Computed values

| Formula | Space group | Case | Functional | Result | measured |
|---|---|---|---|---|---|
| titanium disulfide | P42/nmc | external pressure of 8 GPa | GGA-PBEsol | lattice constant a 4.094 Å; lattice constant c 5.868 Å; density 3.783 g/cm³; mean distance to the nearest neighbour 2.366 Å; mean distance from the S site to its 2 nearest neighbours 2.366 Å | TiS2 (hexagonal, P-3m1) at ambient pressure: density 3.22 g/cm³ |
| bismuth niobium telluride (BiNbTe2) | P-3m1 | - | GGA-PBE | lattice constant a 3.585 Å; lattice constant c 10.18 Å; density 8.162 g/cm³; mean distance to the nearest neighbour 3.001 Å | - |
| Zn2STe | P3m1 | uniaxial strain ε = -2.25% along [1-100] | GGA-PBEsol | lattice constant a 3.982 Å; lattice constant c 19.94 Å; density 5.202 g/cm³; mean distance to the nearest neighbour 2.403 Å; shortest distance from S to its first shell of neighbours 2.300 Å; longest distance from S to its first shell of neighbours 2.418 Å | - |
| Mo4STe7 | Cm | (001) biaxial strain, ε = -1% | rev-vdW-DF2 | lattice constant a 28.31 Å; lattice constant b 3.451 Å; lattice constant c 6.050 Å; density 7.518 g/cm³; mean distance to the nearest neighbour 2.648 Å; shortest distance from Te to its first shell of neighbours 2.714 Å | - |
| hafnium tin oxide (HfSnO4) | Cmmm | uniaxial strain ε = +1% along [100] | GGA-PBE | lattice constant a 6.915 Å; lattice constant b 6.903 Å; lattice constant c 3.211 Å; density 7.826 g/cm³; mean distance to the nearest neighbour 2.093 Å; shortest distance from Sn to its first shell of neighbours 2.096 Å | - |
| indium aluminum nitride (InAlN2) | P3m1 | P3m1-type order, 50% pairs of dissimilar atoms | GGA-PBE | lattice constant a 3.336 Å; lattice constant c 11.00 Å; density 5.318 g/cm³; mean distance to the nearest neighbour 1.967 Å | - |
| WMo3S3Te5 | Pm | (001) biaxial strain, ε = +0.8% | rev-vdW-DF2 | lattice constant a 5.876 Å; lattice constant b 3.420 Å; lattice constant c 13.89 Å; density 7.178 g/cm³; mean distance to the nearest neighbour 2.547 Å; shortest distance from Mo to its first shell of neighbours 2.424 Å | - |
| delafossite copper aluminum oxide | R-3m | - | GGA-PBE | lattice constant a 2.882 Å; lattice constant c 17.12 Å; density 4.957 g/cm³; mean distance to the nearest neighbour 1.895 Å; shortest distance from Al to its first shell of neighbours 1.925 Å; longest distance from Al to its first shell of neighbours 1.925 Å | a = 2.86, c = 16.94 Å (3-layer polytype, powder), density 5.104 g/cm³ (rhombohedral, X-ray) |
| FeCo3 intermetallic | Pmmm | - | GGA-PBEsol | lattice constant a 2.468 Å; lattice constant b 3.474 Å; lattice constant c 4.934 Å; density 9.131 g/cm³; mean distance to the nearest neighbour 2.441 Å; shortest distance from Fe to its first shell of neighbours 2.467 Å | - |
| LaTaO4 | Cmc21 | - | GGA-PBEsol | lattice constant a 3.945 Å; lattice constant b 14.65 Å; lattice constant c 5.603 Å; density 7.873 g/cm³; mean distance to the nearest neighbour 2.020 Å; shortest distance from Ta to its first shell of neighbours 1.906 Å | a = 3.935, b = 14.757, c = 5.633 Å (diffraction, on the paper's own axes) |
| Sn2NBr | - | sheet, +1.6% in-plane uniaxial strain perpendicular to the shortest lattice vector | GGA-PBE | lattice constant a 3.668 Å; lattice constant b 4.818 Å; mean distance to the nearest neighbour 2.385 Å; height between the outermost atoms 8.604 Å; shortest distance from N to its first shell of neighbours 2.224 Å; longest distance from N to its first shell of neighbours 2.293 Å | - |
| Ga3AsSb2 | I-4m2 | - | LDA | lattice constant a 4.188 Å; lattice constant c 17.66 Å; density 5.657 g/cm³; mean distance to the nearest neighbour 2.543 Å; shortest distance from As to its first shell of neighbours 2.489 Å; longest distance from As to its first shell of neighbours 2.489 Å | - |
| GeSi3C4 | Pmm2 | - | r²SCAN+rVV10 | lattice constant a 2.602 Å; lattice constant b 2.852 Å; lattice constant c 12.23 Å; density 3.748 g/cm³; mean distance to the nearest neighbour 1.868 Å; shortest distance from C to its first shell of neighbours 1.560 Å | - |
| tungsten molybdenum silicide (W3MoSi8) | C2/m | (010) biaxial strain, ε = -3% | GGA-PBEsol | lattice constant a 8.765 Å; lattice constant b 9.149 Å; lattice constant c 4.382 Å; density 9.504 g/cm³; mean distance to the nearest neighbour 2.523 Å; shortest distance from Si to its first shell of neighbours 2.519 Å | - |
| cubic indium phosphide | F-43m | - | GGA-PBE | lattice constant a 5.965 Å; density 4.563 g/cm³; mean distance to the nearest neighbour 2.583 Å; shortest distance from P to its first shell of neighbours 2.583 Å; longest distance from P to its first shell of neighbours 2.583 Å | a = 5.86 Å (cubic), density 4.79 g/cm³ (300 K) |
| barium titanium tin oxide (Ba2TiSnO6) | Pmm2 | (001) biaxial strain, ε = +1.5% | GGA-PBE | lattice constant a 4.159 Å; lattice constant b 8.263 Å; lattice constant c 4.128 Å; density 6.289 g/cm³; mean distance to the nearest neighbour 2.158 Å; shortest distance from Ti to its first shell of neighbours 1.817 Å | - |
| chalcopyrite copper gallium diselenide | - | external pressure of 2 GPa | GGA-PBEsol | lattice constant a 5.527 Å; lattice constant c 10.98 Å; density 5.766 g/cm³; mean distance to the nearest neighbour 2.375 Å; shortest distance from Ga to its first shell of neighbours 2.414 Å; longest distance from Ga to its first shell of neighbours 2.414 Å | CuGaSe2 (chalcopyrite, I-42d) at ambient pressure: a = 5.6 Å (X-ray diffraction), density 5.56 g/cm³ |
| Hf2ZrTiN4 | P2/m | -1% biaxial strain in the (001) plane | GGA-PBEsol | lattice constant a 5.390 Å; lattice constant b 3.122 Å; lattice constant c 5.485 Å; density 10.52 g/cm³; mean distance to the nearest neighbour 2.204 Å; shortest distance from Ti to its first shell of neighbours 2.197 Å | - |
| W2MoGe2Si4 | C2/m | - | r²SCAN | lattice constant a 12.15 Å; lattice constant b 4.592 Å; lattice constant c 4.582 Å; density 9.533 g/cm³; mean distance to the nearest neighbour 2.595 Å; β of the conventional cell 100.7 ° | - |
| chromium iron boride (CrFeB8) | P2/m | (001) biaxial strain, ε = +2.4% | GGA-PBEsol | lattice constant a 4.692 Å; lattice constant b 2.993 Å; lattice constant c 5.324 Å; density 4.315 g/cm³; mean distance to the nearest neighbour 1.776 Å; shortest distance from B to its first shell of neighbours 1.702 Å | - |
| lead tin oxide (PbSnO2) | P4/nmm | (001) biaxial strain, ε = +0.8% | PBE+D3(BJ) | lattice constant a 3.963 Å; lattice constant c 9.750 Å; density 7.762 g/cm³; mean distance to the nearest neighbour 2.301 Å; shortest distance from Pb to its first shell of neighbours 2.325 Å; longest distance from Pb to its first shell of neighbours 2.325 Å | - |
| WMoS2Se2 | P-6m2 | (0001) biaxial strain, ε = -0.5% | PBE+D3(BJ) | lattice constant a 3.198 Å; lattice constant c 12.44 Å; density 7.564 g/cm³; mean distance to the nearest neighbour 2.466 Å; shortest distance from Se to its first shell of neighbours 2.520 Å; longest distance from Se to its first shell of neighbours 2.520 Å | - |
| orthorhombic LaGaO3 | Pnma | - | GGA-PBEsol | lattice constant a 5.500 Å; lattice constant b 7.771 Å; lattice constant c 5.502 Å; density 7.248 g/cm³; mean distance to the nearest neighbour 2.064 Å | a = 3.875 Å (perovskite, on the paper's own axes), density 7.208 g/cm³ (perovskite, from unit-cell volume) |
| palladium nickel silicide (PdNi7Si8) | Pm | (010) biaxial strain, ε = +1% | GGA-PBE | lattice constant a 5.754 Å; lattice constant b 3.299 Å; lattice constant c 10.64 Å; density 6.099 g/cm³; mean distance to the nearest neighbour 2.309 Å; shortest distance from Si to its first shell of neighbours 2.261 Å | - |